## Mo3Se5Te (Cm)
mTASK results
calculated Eg^dir: 1.570 eV

## ordered KLi2Sb0.5As0.5 (Pmm2), (001) biaxial strain, ε = +2.25%
DD-r2SCANH results
calculated Eg^dir: 1.821 eV
median of the energy distribution of optical transitions: 4.571 eV

## AgAuGa2S4 (P2221)
HSE06 results
calculated Eg^dir: 1.547 eV

## ordered YTa0.75Nb0.25O4 (C2), fixed Sc4Ta3NbO16 cell
mBJ results
calculated Eg^dir: 4.377 eV

## Sr3WO6 (C2/m)
CAM-B3LYP results
calculated Eg^dir: 7.712 eV
median of the energy distribution of optical transitions: 13.22 eV

## HfSe3Sr (Cmcm)
PBEsol results
calculated Eg^dir: 0.387 eV

## Cu2Ga2S5Zn (Cm), (010) biaxial strain, ε = -1.2%
HSE06 results
calculated Eg^dir: 1.762 eV

## cubic GaN
HSE06 results
calculated Eg^dir: 3.047 eV
measured: band gap 3.3 eV (zincblende, 0 K)

## Ru2S6Sr (P-31m)
HSE06 results
calculated Eg^dir: 1.343 eV

## Ba5S6Sn (C2/m), +3% biaxial (100) strain at constant perpendicular cell length
HSE06 results
calculated Eg^dir: 3.052 eV
average of the two in-plane principal stresses (tension taken as positive): 2.787 GPa

## rhombohedral Ba2BiO6Sb
r2SCAN results
calculated Eg^dir: 3.275 eV

## RbGeCl3 (Pmn21)
HSE06 results
calculated Eg^dir: 4.583 eV
energy per atom referenced to the R-3 structure: 56.26 meV per atom
measured: RbGeCl3 (P21/m): optical gap 3.9 eV (powder, UV-visible absorption edge)